Simulation summary

Task: estimate the r2SCAN result for LaCoZn3 in Pm-3m.
Answer: density of states within about 0.2 eV of the Fermi energy 0.636 states/eV per atom, spin polarization near EF -2.88 % and maximum site-projected spin moment 1.098 μB

Q: What does SCAN give for Nb2Au3 in I4/mmm?
A: The density of states within about 0.2 eV of the Fermi energy is 0.619 states/eV per atom.

Q: What does SevenNet-l3i5 (machine-learned potential) give for the Ni-Au-Sn-Bi compound Ni3Au6Sn2Bi in P3m1?
A: The C11 is 116.3 GPa, the C12 is 113.8 GPa, the C13 is 73.51 GPa, the C33 is 75.04 GPa and the C44 is 5.64 GPa.

Q: What does MACE-MPA-0 (machine-learned potential) give for Mg2Sn5S5Se2 in R3m (biaxially strained by -1.6% in the (10-10) plane)?
A: The V/N is 24 A^3/atom.

Task: estimate the PBEsol result for palladium niobium selenide (PdNbSe) in P213 (fixed PdSbSe cell).
Answer: density of states within about 0.4 eV of the Fermi energy 1.076 states/eV per atom

Q: What does HSE06 give for the Sc-Ag-Ni-Ga compound ScAgNiGa in P-3m1 (remark: doubtful: it includes the strain energy of another functional's geometry)?
A: The E_f is -0.4 eV/atom.

Task: estimate the r²SCAN+D3(BJ) result for C6H6N2OS2 in P21 (P = 1 GPa).
Answer: volume change -6.066 %

Task: estimate the PBEsol result for rock-salt CaO in Fm-3m (uniaxially strained by +1.2% along [110]).
Answer: strain energy per atom 1.127 meV per atom and uniaxial stress (tension positive) 2.259 GPa

Q: What does PBEsol give for the Ni-Cu-Al compound Ni4Cu5Al3 in P3m1?
A: The density of states within about 0.4 eV of the Fermi energy is 0.468 states/eV per atom.

Task: estimate the PBEsol result for Cd3Zn3Se5Te in P3m1 (biaxially strained by -0.8% in the (0001) plane).
Answer: V/N 26 A^3/atom

Task: estimate the r2SCAN result for scheelite-type YVO4 (under biaxial strain of +2.4% in the (100) plane, other dimensions fixed).
Answer: hole effective mass (harmonic mean over directions) 2.400 m_e and average in-plane stress (tensile positive) 7.306 GPa

Task: estimate the HSE06 result for MgZnSe2 in Aem2.
Answer: V/N 25 A^3/atom

Task: estimate the Hartree-Fock+SOC result for tantalum phosphide (TaP) in I41md.
Answer: V/N 16 A^3/atom

Q: What does HSE06 give for Au5PbGe in P4/mmm?
A: The computed energy gap is 0.0 eV.

Task: estimate the PET-OMat-S (machine-learned potential) result for cobalt nickel sulfide (Co3NiS6) in R-3.
Answer: bulk modulus B 80 GPa

Q: What does HSE06@PBE give for InAlP2 in P-4m2 (at 2 GPa)?
A: The computed Eg (direct) is 2.495 eV.
In experiments on Al0.5In0.5P (alloy, F-43m), the smallest direct gap is 2.69 eV (film, 5 K).